* hexagonal MoP, at 10 GPa: GGA-PBEsol lattice constant a 3.158 Å, lattice constant c 3.150 Å, density 7.750 g/cm³, mean distance to the nearest neighbour 2.409 Å, shortest distance from Mo to its first shell of neighbours 2.409 Å, longest distance from Mo to its first shell of neighbours 2.409 Å; vs experiment: MoP (hP2, P-6m2) at ambient pressure: a = 3.23 Å; MoP (hexagonal, P-6m2) at ambient pressure: density 7.34 g/cm³ (298 K)
* GeBi2SeTe3 (space group Imm2): GGA-PBE volume 33.8 Å³/atom
* Zn2GaSi (space group Fm-3m, no. 225), at 8 GPa: r²SCAN (remark: doubtful: the k-mesh, or the interpolation on it, may be too coarse) density of states within about 0.2 eV of the Fermi level 0.404 states/eV per atom, mean Fermi velocity 11.78 10⁵ m/s
* NbW4MoC6 (space group P-6m2, no. 187): revPBE density of states within about 0.4 eV of the Fermi level 0.267 states/eV per atom
* Ru3Ni (space group Immm, no. 71): TPSS (remark: doubtful: it includes the strain energy of another functional's geometry) formation energy 0.33 eV/atom
* InGaAl2O6 (space group Cm, no. 8): GGA-PBE shortest distance from O to its first shell of neighbours 1.748 Å, longest distance from O to its first shell of neighbours 1.969 Å
* Sn2SSe (space group Pmn21, no. 31), at 6 GPa: r²SCANh computed band gap 0.99 eV
* WMoS4 (space group P-6m2, no. 187), +3% biaxial strain in the (0001) plane: r²SCAN computed band gap 0.48 eV; vs experiment: unstrained WMoS4 (alloy, P63/mmc): band gap 1.4 eV (photoluminescence at ambient conditions)
* In3GaSe4 (space group Cmmm, no. 65), on the lattice of In3GaTe4: GGA-PBEsol mean distance to the nearest neighbour 2.971 Å, mean distance from the Se site to its 6 nearest neighbours 3.042 Å
* Be (space group P63/mmc, no. 194): SevenNet-l3i5 (machine-learned potential) shear modulus (Hill average) 61.85 GPa, Young's modulus (Hill average) 160.9 GPa, elastic constant C11 227.2 GPa, elastic constant C12 124.7 GPa, elastic constant C13 76.99 GPa, elastic constant C33 210.5 GPa; vs experiment: shear modulus 143 GPa (hcp), Young's modulus 290 GPa (hcp), C11 295.4 GPa (hcp, single crystal, 298 K), C12 26.7 GPa (hcp, single crystal, 298 K), C13 14 GPa (single crystal, 298 K, adiabatic), C33 336.4 GPa (hcp, single crystal)
* Ga4TeSe3 (space group P-3m1, no. 164): PET-MAD-S 1.6+D3(BJ) (machine-learned potential) volume 25.8 Å³/atom
* B2 CoAl (space group Pm-3m): PET-OMAD-S (machine-learned potential) longitudinal speed of sound in a polycrystal 7.242 km/s, transverse speed of sound in a polycrystal 4.250 km/s, elastic Debye temperature 626.2 K; vs experiment: Debye temperature 630 K (calorimetric, adiabatic low-temperature calorimetry)
* WC-type NbN, -4.5% biaxial strain in the (0001) plane: RPBE volume 10.3 Å³/atom; vs experiment: unstrained NbN (P-6m2): volume 10.44 Å³/atom (diffraction)
* Pb4S2TeSe (space group Pm, no. 6): HSE06 computed smallest direct gap 0.803 eV
* CsCl-type TlI (space group Pm-3m, no. 221): GGA-PBE (remark: doubtful) hole mass (harmonic mean over directions) 0.521 m_e
* SnPbSTe (space group Pmn21), -2% biaxial strain in the (010) plane: rev-vdW-DF2 volume 28.5 Å³/atom
* CaReH9 (space group P63/mmc, no. 194): GGA-PBE (remark: without LO-TO splitting) highest zone-center phonon frequency 2120 cm-1
* TaO2 (space group Pa-3, no. 205): r²SCAN density of states within about 0.4 eV of the Fermi level 0.722 states/eV per atom
* InGa3As2Sb2 (space group P3m1, no. 156), +0.8% biaxial strain in the (0001) plane: PET-MAD-S 1.6 (machine-learned potential) lowest optical phonon at the zone centre (negative if imaginary) 34.32 cm⁻¹
* BaSrZr2O6 (space group P4/mmm): GGA-PBEsol volume 14.4 Å³/atom
* CoNi2Si6 (space group P-3m1, no. 164): PET-OMat-S (machine-learned potential) formation energy -0.41 eV/atom
* NbCr2CN2 (space group P3m1, no. 156): GGA-PBE density 7.123 g/cm³, mean distance to the nearest neighbour 2.073 Å, lattice constant a 2.804 Å, lattice constant c 8.113 Å, mean distance from the Cr site to its 6 nearest neighbours 2.050 Å
* Hg6STe5 (space group Cm, no. 8): PET-OMat-S (machine-learned potential) (remark: without LO-TO splitting) highest zone-center phonon frequency 214 cm-1
* MgZn3O4 (space group P3m1, no. 156), +2.4% biaxial strain in the (11-20) plane: r²SCAN computed band gap 1.54 eV; vs experiment: Mg0.25Zn0.75O (alloy, wurtzite, P63mc): band gap 3.8 eV (film, 300 K, optical absorption)